- hexagonal TiB2, -3% biaxial strain in the (0001) plane: r²SCAN atomic volume 8 A^3/atom; vs measured: unstrained TiB2 (P6/mmm): volume = 8.59 Å³/atom (diffraction)